DFT results

- CaCl2 (space group R-3m): rVV10 volume 27.4 Å³ per atom [measured: CaCl2 (Pnnm): volume = 28.09 Å³/atom (diffraction)]